At the HSE06 level, Ce2N2Te (space group P-3m1) shows a formation energy of -1.74 eV/atom. At the RPA@r2SCAN level, orthorhombic C1 Ca1 O3 (space group Imm2) shows a formation energy of -2.38 eV/atom. When C1 Ca1 O3 (limestone (calcite), R-3c) is measured, the formation enthalpy is -1206.9 kJ/mol, or -2.5017 eV/atom (298.15 K). At the HSE06 level, orthorhombic C4 Ru2 Ti1 W1 (space group Pmm2) (remark: doubtful: it includes the strain energy of another functional's geometry) shows a formation energy of 0.05 eV/atom. According to r²SCAN, Cd3Zn2Se4Te (space group Cm) has a formation energy of -0.73 eV/atom. According to GGA-PBEsol, hexagonal Ni2 Si1 (space group P-62m) has a formation energy of -0.62 eV/atom. As measured, Ni2 Si1 (Pnma) has a formation enthalpy of -140.7 kJ/mol (298 K). At the GGA-PBEsol level, rhombohedral Os3 P2 Ti2 (space group R3m) shows a formation energy of -0.45 eV/atom. According to r²SCAN, monoclinic N2 O8 Sn1 Sr1 (space group C2/m) has a formation energy of -0.90 eV/atom. According to RPA@r2SCAN, cubic Si1 W1 (space group P2_13) has a formation energy of -0.14 eV/atom. At the TM level, cubic Pd1 Ru1 Sc2 (space group Fm-3m) shows a formation energy of -0.71 eV/atom. According to PET-MAD-S 1.6 (machine-learned potential), monoclinic Cd1 N6 (space group C2) has a formation energy of 0.42 eV/atom. When Cd1 N6 (Pbca) is measured, the formation enthalpy is 445 kJ/mol, or 0.659 eV/atom. At the r²SCAN level, orthorhombic Al1 Pd3 Zn2 (space group Cmmm) shows a formation energy of -0.70 eV/atom. At the HSE06 level, hexagonal C1 Nb1 Ru1 V1 (space group P-6m2) shows a formation energy of -0.44 eV/atom. According to MACE-MPA-0 (machine-learned potential), orthorhombic Ir1 Mn1 Ni1 Sn1 (space group Pmmm) has a formation energy of -0.16 eV/atom. At the PET-MAD-S 1.6+D3(BJ) (machine-learned potential) level, tetragonal Cl2 F1 Na1 (space group P4/mmm) shows a formation energy of -1.49 eV/atom. At the LDA level, tetragonal Lu1 O4 P1 (space group P4/nbm) (remark: doubtful: it includes the strain energy of another functional's geometry) shows a formation energy of -3.20 eV/atom. As measured, Lu1 O4 P1 (I41/amd) has a formation enthalpy of -1956 kJ/mol (powder, 298.15 K, oxide-melt solution calorimetry). At the GGA-PBEsol level, orthorhombic Cu1 La2 Si1 (space group Pmm2) shows a formation energy of -0.38 eV/atom.